Calculated properties

Task: estimate the r2SCAN result for Zr8Si7Ge (space group C2/m).
Answer: density of states within about 0.4 eV of the Fermi energy 0.393 states/eV per atom

Task: estimate the LDA result for Zn2SSe (space group P3m1) (+0.75% biaxial strain in the (0001) plane).
Answer: lowest zone-center optical phonon frequency (negative if imaginary) 61.20 cm-1, direction-averaged optical dielectric constant 6.662 and n_avg (long-wavelength limit, mean over directions) 2.581

Task: estimate the MACE-MPA-0 (machine-learned potential) result for Ba3Al2TiO8 (space group Cm).
Answer: mean atomic volume 15.6 Å³/atom

Task: estimate the PBE+D3(BJ) result for BrNTa (space group No. 164) (+1.5% biaxial strain in the (0001) plane).
Answer: mean atomic volume 17.7 Å³/atom

Q: What does PBEsol give for FeCoPt (space group Imm2)?
A: The formation energy from the elements is -0.07 eV atom⁻¹.

Task: estimate the r2SCAN result for AuCo4In3 (space group P-6m2) (at 2.5 GPa).
Answer: magnetic moment 0.95 μB/atom

Task: estimate the PBEsol result for HfSn2SiO8 (space group Cmm2) (-0.75% uniaxial strain along [010]).
Answer: mean atomic volume 11.0 Å³/atom

Task: estimate the r2SCAN result for AsB2Bi2In (space group No. 8).
Answer: formation energy from the elements 0.47 eV atom⁻¹

Q: What does mBJ give for SnSi2O6 (space group C222) (remark: doubtful)?
A: The harmonic mean of the directional hole effective masses is 2.696 m_e.

Q: What does PBE give for SnWO5 (space group Pmc21) (+2% biaxial strain in the (100) plane)?
A: The mean atomic volume is 17.3 Å³/atom.

Q: What does MACE-MPA-0 (machine-learned potential) give for AgCu2Ni (space group No. 123)?
A: The mean atomic volume is 13.2 Å³/atom.

Task: estimate the LDA result for W2MoSi6 (space group C222) (-2.4% biaxial strain in the (010) plane).
Answer: distance from silicon to the furthest atom in its first coordination sphere 2.710 Å and strain component in the direction normal to (010) 1.451 %

Experiment gives MgZn2O3 (alloy, P63mc) a band gap of 3.99 eV (film, optical transmission).
Q: What does HSEsol give for MgZn2O3 (space group P21/m)?
A: The calculated band gap E_g is 3.35 eV.

Task: estimate the WC result for cubic F3MgRb.
Answer: mean atomic volume 13.5 Å³/atom

Measurements on unstrained CSi (6H, P63mc) find a hole mass of 1 m_e.
Q: What does PBEsol give for moissanite-6H (CSi) (-1% biaxial strain in the (0001) plane)?
A: The harmonic mean of the directional hole effective masses is 0.726 m_e, the E(ε) − E(0) is 3.993 meV/atom and the average in-plane normal stress (+ tensile, − compressive) is -6.215 GPa.

Q: What does HSE06 give for PbSnSb2 (space group R3m) (at 1 GPa)?
A: The calculated band gap E_g is 0.00 eV.

Task: estimate the HSE06 result for marcasite-type RuAs2 (space group Pnnm).
Answer: calculated min. direct gap 1.470 eV

Q: What does PBE give for MoN2O2Ti (space group No. 12)?
A: The harmonic mean of the directional hole effective masses is 1.903 m_e.

Task: estimate the PBE result for a sheet of Mg2SiSe6S (+1.5% biaxial strain in its plane) (remark: doubtful: the cells may differ in a second way, such as a distortion that only some of them made, so their differences needn't come from the stated change).
Answer: E(ε) − E(0) 54.27 meV/atom and mean in-plane 2D stress (positive = tensile) 2.936 N/m

Q: What does PBEsol give for a sheet of GaSbSe2Te (remark: doubtful: the gap is so narrow that the bands may be crossed or inverted)?
A: The calculated min. direct gap is 0.939 eV.

Task: estimate the MACE-MPA-0 (machine-learned potential) result for Hf3ZrO8 (space group P-1) (P-1 order with 46% unlike pairs).
Answer: G_H 88.69 GPa, aggregate Young's modulus Y (VRH) 232.2 GPa, ω_max(Γ) of the simulation cell 711.8 cm-1, relative energy vs. the P1 ordering with 50% heteroatomic pairs 0.280 meV/atom, polycrystalline Poisson's ratio ν (Hill average) 0.309 and longitudinal acoustic velocity (polycrystalline average) 6.046 km/s

Task: estimate the PET-OMAD-S+D3(BJ) (machine-learned potential) result for NaCuTa2O6 (space group R3) (at 2 GPa).
Answer: mean atomic volume 11.0 Å³/atom

Q: What does PBE+U give for Mn6O16Sr4W (space group No. 119)?
A: The formation energy from the elements is -2.35 eV atom⁻¹.

Task: estimate the LDA result for GeHfO6Sr2 (space group No. 225) (remark: doubtful).
Answer: harmonic mean of the directional hole effective masses 1.157 m_e